Calculated properties

PBE+D3(BJ) predicts that H$_{4}$MgCdO$_{4}$ [C2/m, monoclinic] has an a-axis lattice constant of 10.86 Å, a b-axis length of 3.323 Å, a unit-cell parameter c of 5.875 Å, a calculated density of 3.794 g/cm³, a mean nearest-neighbour (NN) spacing of 1.218 Å and a ∠(a, c) of the conventional cell of 122.3 °.

DFT (PBE) predicts that In$_{2}$GaSb$_{3}$ (indium gallium antimonide) [C222$_{1}$, orthorhombic] has an a-axis lattice constant of 6.508 Å, a b-axis length of 19.44 Å, a unit-cell parameter c of 6.492 Å, a calculated density of 5.374 g/cm³ and a mean nearest-neighbour (NN) spacing of 2.762 Å.

DFT (PBEsol) predicts that RbAlPBr [Cc, monoclinic] (+1.5% equibiaxial strain in (100)) has an a-axis lattice constant of 7.533 Å, a b-axis length of 12.21 Å, a unit-cell parameter c of 5.991 Å, a calculated density of 2.930 g/cm³, a mean nearest-neighbour (NN) spacing of 2.661 Å and a d$_{min}$(Rb–first shell) of 3.523 Å.

DFT (PBEsol) gives In$_{2}$AlGaO$_{6}$ (indium aluminum gallium oxide) [Cm, monoclinic] (+0.75% equibiaxial strain in (001)) an a-axis lattice constant of 13.03 Å, a b-axis length of 3.226 Å, a unit-cell parameter c of 5.944 Å, a calculated density of 5.732 g/cm³, a mean nearest-neighbour (NN) spacing of 1.876 Å and a d$_{min}$(O–first shell) of 1.767 Å.

DFT (PBE) gives ScPb2TaO6 [Pmm2] (+1% uniaxial strain along [001]) an a-axis lattice constant of 4.037 Å, a b-axis length of 8.176 Å, a unit-cell parameter c of 4.323 Å, a calculated density of 8.570 g/cm³, a mean nearest-neighbour (NN) spacing of 2.058 Å and a d$_{min}$(Sc–first shell) of 2.006 Å.

As measured, TiO2 (I41/amd) has a = 3.784, c = 9.515 Å (anatase) and a density of 3.9 g/cm³ (anatase). DFT (PBEsol) predicts that anatase (titanium dioxide) (anatase-type starting geometry) has an a-axis lattice constant of 3.773 Å, a unit-cell parameter c of 9.564 Å, a calculated density of 3.896 g/cm³, a mean nearest-neighbour (NN) spacing of 1.930 Å and a minimum nearest-neighbour distance for Ti of 1.930 Å.

DFT (PBEsol) predicts that DyCeFe$_{2}$Si$_{2}$ (dysprosium cerium iron silicide) [P4mm, tetragonal] (-1% equibiaxial strain in (001)) has an a-axis lattice constant of 3.956 Å, a unit-cell parameter c of 6.491 Å, a calculated density of 7.692 g/cm³, a mean nearest-neighbour (NN) spacing of 2.480 Å, a d$_{min}$(Si–first shell) of 2.288 Å and a largest Si–ligand distance in the first coordination shell of 2.305 Å.

Experiment gives Sr2MgWO6 (I4/m) a = 5.588, c = 7.945 Å (295 K, powder diffraction). DFT-LDA gives Sr$_{2}$MgWO$_{6}$ (strontium magnesium tungstate) [I4/m, tetragonal] an a-axis lattice constant of 5.497 Å, a unit-cell parameter c of 7.902 Å, a calculated density of 6.668 g/cm³, a mean nearest-neighbour (NN) spacing of 2.054 Å, a d$_{min}$(O–first shell) of 1.913 Å and a largest O–ligand distance in the first coordination shell of 2.033 Å.

r2SCAN+D3(BJ) gives Hf$_{3}$SSe$_{5}$ [R3, rhombohedral] (-0.5% equibiaxial strain in (0001)) an a-axis lattice constant of 6.415 Å, a unit-cell parameter c of 18.53 Å, a calculated density of 7.259 g/cm³, a mean nearest-neighbour (NN) spacing of 2.600 Å, a d$_{min}$(S–first shell) of 2.529 Å and a largest S–ligand distance in the first coordination shell of 2.529 Å.

DFT (r2SCAN) gives IrPtGeSi [Pmn21] an a-axis lattice constant of 3.608 Å, a b-axis length of 5.512 Å, a unit-cell parameter c of 6.137 Å, a calculated density of 13.28 g/cm³ and a mean nearest-neighbour (NN) spacing of 2.436 Å.

DFT (PBEsol) predicts that intermetallic ScZrIr$_{4}$ [F$\bar{4}$3m, cubic] has an a-axis lattice constant of 7.334 Å, a calculated density of 15.24 g/cm³ and a mean nearest-neighbour (NN) spacing of 2.737 Å.

DFT (PBEsol) gives Cs2LiMoF6 [Fm-3m] an a-axis lattice constant of 8.575 Å, a calculated density of 5.084 g/cm³ and a mean nearest-neighbour (NN) spacing of 2.276 Å.

DFT (PBE) predicts that SnGe (tin germanide) [Cm, monoclinic] (-1% equibiaxial strain in (001)) has an a-axis lattice constant of 6.113 Å, a b-axis length of 5.560 Å, a unit-cell parameter c of 11.19 Å, a calculated density of 6.682 g/cm³, a mean nearest-neighbour (NN) spacing of 2.763 Å and a d$_{min}$(Ge–first shell) of 2.687 Å.

DFT (PBEsol) gives Sn$_{2}$GeSiO$_{8}$ [Cmmm, orthorhombic] (-1.2% strain applied along the [001] axis) an a-axis lattice constant of 6.396 Å, a b-axis length of 6.508 Å, a unit-cell parameter c of 5.950 Å, a calculated density of 6.250 g/cm³, a mean nearest-neighbour (NN) spacing of 1.863 Å and a d$_{min}$(Ge–first shell) of 1.864 Å.

DFT (PBEsol) predicts that K$_{5}$AgSe$_{3}$ (potassium silver selenide) [P$\bar{6}$2m, hexagonal] (+0.75% equibiaxial strain in (0001)) has an a-axis lattice constant of 8.875 Å, a unit-cell parameter c of 4.778 Å, a calculated density of 2.753 g/cm³, a mean nearest-neighbour (NN) spacing of 2.965 Å, a d$_{min}$(Ag–first shell) of 2.594 Å and a largest Ag–ligand distance in the first coordination shell of 2.594 Å.

DFT (PBEsol) gives ScInN$_{2}$ (scandium indium nitride) [R$\bar{3}$m, rhombohedral] an a-axis lattice constant of 3.248 Å, a unit-cell parameter c of 15.55 Å, a calculated density of 6.582 g/cm³ and a mean nearest-neighbour (NN) spacing of 2.261 Å.

PBE+D3(BJ) predicts that Mo$_{2}$S$_{3}$Se [P3m1, trigonal] has an a-axis lattice constant of 3.179 Å, a unit-cell parameter c of 12.23 Å, a calculated density of 5.694 g/cm³ and a mean nearest-neighbour (NN) spacing of 2.421 Å.

Experiment gives ZrO2 (P21/c) a = 5.147, b = 5.204, c = 5.313 Å (X-ray powder diffraction, on the paper's own axes). Experiment gives unstrained ZrO2 (α, P21/c) a density of 5.68 g/cm³. DFT (PBEsol) predicts that baddeleyite (zirconium dioxide) (-1.5% equibiaxial strain in (001)) has an a-axis lattice constant of 5.051 Å, a b-axis length of 5.134 Å, a unit-cell parameter c of 5.371 Å, a calculated density of 5.950 g/cm³, a mean nearest-neighbour (NN) spacing of 2.059 Å and a d$_{min}$(Zr–first shell) of 2.023 Å.

Measurements on WO3 (Pm-3m) find a = 3.772 Å (powder). Measurements on WO3 (P21/c) find a density of 7.27 g/cm³ (X-ray density). DFT (PBEsol) predicts that WO$_{3}$ (tungsten(VI) oxide) [Pm$\bar{3}$m, cubic] has an a-axis lattice constant of 3.808 Å, a calculated density of 6.971 g/cm³ and a mean nearest-neighbour (NN) spacing of 1.904 Å.

DFT (PBEsol) gives Ni$_{2}$GeSi [P2$_{1}$/m, monoclinic] (2.5 GPa) an a-axis lattice constant of 5.159 Å, a b-axis length of 3.402 Å, a unit-cell parameter c of 5.604 Å, a calculated density of 7.364 g/cm³, a mean nearest-neighbour (NN) spacing of 2.283 Å and a d$_{min}$(Si–first shell) of 2.256 Å.

DFT (PBEsol) predicts that intermetallic AuCu$_{3}$Sn$_{4}$ [C2/m, monoclinic] (-1.5% equibiaxial strain in (001)) has an a-axis lattice constant of 12.31 Å, a b-axis length of 4.131 Å, a unit-cell parameter c of 7.258 Å, a calculated density of 9.418 g/cm³, a mean nearest-neighbour (NN) spacing of 2.570 Å and a d$_{min}$(Sn–first shell) of 2.626 Å.

In the lab, PbSnO3 (phase not stated) shows a density of 8.1 g/cm³. DFT (PBE) gives PbSnO$_{3}$ (lead metastannate) [Amm2, orthorhombic] an a-axis lattice constant of 4.130 Å, a b-axis length of 5.868 Å, a unit-cell parameter c of 5.928 Å, a calculated density of 8.643 g/cm³ and a mean nearest-neighbour (NN) spacing of 2.128 Å.

Experiment gives Be2Mn (P63/mmc) a = 4.24, c = 6.92 Å (C14) and a density of 4.494 g/cm³ (X-ray density). DFT (PBEsol) predicts that intermetallic Be$_{2}$Mn [P6$_{3}$/mmc, hexagonal] has an a-axis lattice constant of 4.126 Å, a unit-cell parameter c of 6.719 Å, a calculated density of 4.892 g/cm³, a mean nearest-neighbour (NN) spacing of 2.151 Å, a d$_{min}$(Mn–first shell) of 2.390 Å and a largest Mn–ligand distance in the first coordination shell of 2.544 Å.

Measurements on SiO2 (phase not stated) find a density of 2.66 g/cm³ (specific gravity). DFT (PBEsol) gives SiO2 [C2/c] an a-axis lattice constant of 8.919 Å, a b-axis length of 4.973 Å, a unit-cell parameter c of 8.890 Å, a calculated density of 2.183 g/cm³, a mean nearest-neighbour (NN) spacing of 1.615 Å and a ∠(a, c) of the conventional cell of 112.0 °.

DFT (PBE) predicts that Pb$_{2}$ZrSnO$_{6}$ (lead zirconium tin oxide) [Pmm2, orthorhombic] (+1% equibiaxial strain in (001)) has an a-axis lattice constant of 4.190 Å, a b-axis length of 8.330 Å, a unit-cell parameter c of 4.201 Å, a calculated density of 8.158 g/cm³, a mean nearest-neighbour (NN) spacing of 2.149 Å and a d$_{min}$(Zr–first shell) of 1.978 Å.

rVV10 predicts that WMoTe4 [Pm] has an a-axis lattice constant of 6.402 Å, a b-axis length of 3.565 Å, a unit-cell parameter c of 14.24 Å, a calculated density of 8.074 g/cm³, a mean nearest-neighbour (NN) spacing of 2.791 Å and a ∠(a, c) of the conventional cell of 90.06 °.

PBE+D3(BJ) predicts that Janus SnSSe [P3m1, trigonal] has an a-axis lattice constant of 3.754 Å, a unit-cell parameter c of 5.912 Å, a calculated density of 5.287 g/cm³ and a mean nearest-neighbour (NN) spacing of 2.643 Å.

DFT (PBE) gives ScVBC [Pmmn, orthorhombic] an a-axis lattice constant of 3.359 Å, a b-axis length of 9.432 Å and a unit-cell parameter c of 5.782 Å.

In experiments on LuBa2Cu3O6 (P4/mmm), a = 3.84, c = 11.841 Å (diffraction). DFT (r2SCAN) gives LuBa$_{2}$Cu$_{3}$O$_{6}$ (lutetium barium copper oxide) [P4/mmm, tetragonal] an a-axis lattice constant of 3.831 Å, a unit-cell parameter c of 11.92 Å, a calculated density of 6.988 g/cm³, a mean nearest-neighbour (NN) spacing of 2.070 Å, a d$_{min}$(Cu–first shell) of 1.803 Å and a largest Cu–ligand distance in the first coordination shell of 1.923 Å.

DFT (PBEsol) predicts that GaAlO$_{3}$ (gallium aluminum oxide) [Cm, monoclinic] (+2.25% equibiaxial strain in (001)) has an a-axis lattice constant of 12.31 Å, a b-axis length of 3.051 Å, a unit-cell parameter c of 5.677 Å, a calculated density of 4.652 g/cm³, a mean nearest-neighbour (NN) spacing of 1.839 Å and a d$_{min}$(Al–first shell) of 1.780 Å.

Measurements on BiAlO3 (perovskite, R3c) at ambient pressure find a density of 8.201 g/cm³ (from unit-cell volume). DFT (PBEsol) predicts that BiAlO3 [R-3c] (at 2.5 GPa) has an a-axis lattice constant of 5.338 Å, a unit-cell parameter c of 12.87 Å, a calculated density of 8.909 g/cm³, a mean nearest-neighbour (NN) spacing of 1.995 Å and a mean distance between the bismuth site and the 3 closest atoms of 2.366 Å.

When unstrained Na3Sb (Na3As type, P63/mmc) is measured, the density is 2.67 g/cm³. When unstrained Na3Sb (hexagonal, P63/mmc) is measured, a = 5.366, c = 9.515 Å. DFT (PBEsol) gives hexagonal Na3Sb [P63/mmc] (+2% uniaxial strain along [1-100]) an a-axis lattice constant of 5.374 Å, a unit-cell parameter c of 9.424 Å, a calculated density of 2.724 g/cm³, a mean nearest-neighbour (NN) spacing of 3.102 Å, a d$_{min}$(Sb–first shell) of 3.072 Å and a largest Sb–ligand distance in the first coordination shell of 3.535 Å.